Simulation summary

Within r²SCAN, indium monotelluride [#71] is found to have a volume of 30.1 Å³ per atom. In experiments on InTe (Fm-3m), the volume is 29.22 Å³/atom (diffraction).
Within r²SCAN+rVV10, CaPt3ZnAl [#10] is found to have a volume of 17.4 Å³ per atom.